AlRhO₃ in P6₃/mmc by DFT-HSE06 -> calculated energy band gap 3.76 eV
ordered Cd₀.₅Zn₀.₅Se in R3m by DFT-HSE06 -> calculated energy band gap 1.67 eV; vs experimental value: Cd0.5Zn0.5Se (alloy, F-43m): band gap = 2.1 eV (experimental value quoted from Adachi's 2009 compilation)
La₄AsO₄I in P4/mmm by DFT-HSE06 -> calculated energy band gap 0.40 eV
RaAc₂Te₃S₃ in P2₁/m by r2SCAN+rVV10 -> calculated energy band gap 0.00 eV
Mg2HgTe3 in P3m1 by r2SCAN+rVV10 -> calculated energy band gap 0.96 eV
LaAcO2Te in Cmcm by DFT-HSE06 -> calculated energy band gap 2.90 eV
BiSBr (bismuth sulfobromide) in Pnma by DFT-HSE06 -> calculated energy band gap 2.65 eV; vs experimental value: band gap = 1.88 eV (SbSI type)
AgBi₃O₄Cl₂ in Amm2 by DFT-HSE06 -> calculated energy band gap 3.11 eV
CsLuO₂ in I4̄2d by DFT-r2SCAN -> calculated energy band gap 3.56 eV
CsBaBi in Pnma by DFT-HSE06 -> calculated energy band gap 1.35 eV
KNaTiO₃ in Cmcm by DFT-HSE06 -> calculated energy band gap 5.38 eV
In₄S₅ in Pm by DFT-HSE06 -> calculated energy band gap 2.40 eV; vs experimental value: In4S5 (phase not stated): band gap = 0.9 eV (single crystal, 293 K, p-type, from half-maximum of long-wavelength photoresponse edge, photoconductivity spectral edge)
Ge₂Br in P3̄m1 by HSE06 with spin-orbit coupling -> calculated energy band gap 0.75 eV
SiBrCl in P2₁/m by DFT-HSE06 -> calculated energy band gap 2.73 eV
TiCuZn₂ in P4/mmm by r2SCAN+rVV10 -> calculated energy band gap 0.00 eV
NaNH2 in Ama2 by r2SCAN+rVV10 -> calculated energy band gap 3.31 eV
LiCuAl in P6̄2m by DFT-r2SCAN -> calculated energy band gap 0.00 eV
K₅AuP₂ in P6₃/mmc by r2SCAN+rVV10 -> calculated energy band gap 0.85 eV
NaHg₂ScO₄ in C2/m by an optimally tuned hybrid with spin-orbit coupling -> calculated energy band gap 4.04 eV
K₄Te₃ in R3̄m by DFT-HSE06 -> calculated energy band gap 2.04 eV
Sc₂Se₃ (scandium(III) selenide) in Immm by DFT-r2SCAN -> calculated energy band gap 0.99 eV; vs experimental value: Sc2Se3 (Fddd): band gap = 2.13 eV
CaMg3Ni2H8 in C2/c by DFT-HSE06 -> calculated energy band gap 1.91 eV
Pt2SeCl2 in I-4m2 by DFT-HSE06 -> calculated energy band gap 2.04 eV
Cs3CdCl5 in I4/mcm by G0W0 with spin-orbit coupling -> calculated energy band gap 6.67 eV